{"compound": "ZrAlMo4N6", "space_group": "No. 164", "method": "PBE", "theoretical band gap E_g [eV]": 0.0}
{"compound": "Cr3FeSi4", "space_group": "No. 146", "method": "LDA", "theoretical band gap E_g [eV]": 0.0}
{"compound": "rutile-type iron difluoride", "system": "on the lattice of MnF2", "method": "PBE0", "theoretical band gap E_g [eV]": 4.3}
{"compound": "Sr3AsSb", "space_group": "No. 221", "method": "PBEsol", "remark": "doubtful: the gap is so narrow that the bands may be crossed or inverted", "theoretical band gap E_g [eV]": 0.1}
{"compound": "LuSi2NbO8", "space_group": "No. 119", "system": "+2.4% biaxial strain in the (100) plane", "method": "HSE06@PBE", "theoretical band gap E_g [eV]": 4.8}
{"compound": "SnSc2Se4", "system": "2D sheet", "method": "rev-vdW-DF2", "theoretical band gap E_g [eV]": 0.4}
{"compound": "rutile-type ruthenium oxide", "system": "at 3 GPa", "method": "rSCAN", "theoretical band gap E_g [eV]": 0.0, "measured": "RuO2 (rutile, P42/mnm) at ambient pressure: band gap 0 eV (metallic, no gap)"}
{"compound": "Mg3CdZn2Se6", "space_group": "P3m1", "method": "r2SCAN", "theoretical band gap E_g [eV]": 1.8}
{"compound": "aluminium nitride (AlN)", "system": "at 3 GPa", "method": "HSEsol", "theoretical band gap E_g [eV]": 5.5, "measured": "AlN (2H, P63mc) at ambient pressure: band gap 6.2 eV (direct)"}
{"compound": "Mg6S5Se", "space_group": "No. 156", "system": "+2% biaxial strain in the (10-10) plane, other dimensions held", "method": "LDA", "theoretical band gap E_g [eV]": 2.1}
{"compound": "gallium monophosphide (GaP)", "system": "on the lattice of InP", "method": "HSE06", "theoretical band gap E_g [eV]": 0.3, "measured": "unstrained GaP (phase not stated): band gap 2.32 eV (77 K, indirect)"}
{"compound": "delta-molybdenum mononitride", "space_group": "No. 186", "system": "-1% uniaxial strain along [1-100]", "method": "r2SCAN", "theoretical band gap E_g [eV]": 0.0, "measured": "unstrained MoN (P63mc): band gap 0 eV (a metal, no gap)"}
{"compound": "GeSi2N4", "space_group": "No. 11", "method": "RPBE", "theoretical band gap E_g [eV]": 3.5}
{"compound": "Al2GaP3", "space_group": "No. 9", "system": "+3% biaxial strain in the (001) plane", "method": "GW (G₀W₀@PBE)", "theoretical band gap E_g [eV]": 2.0}
{"compound": "CuAlTi2O6", "space_group": "R3", "method": "GW (G₀W₀@PBE)", "theoretical band gap E_g [eV]": 1.9}
{"compound": "rock-salt caesium fluoride", "method": "LDA", "theoretical band gap E_g [eV]": 5.1, "measured": "band gap 9.9 eV"}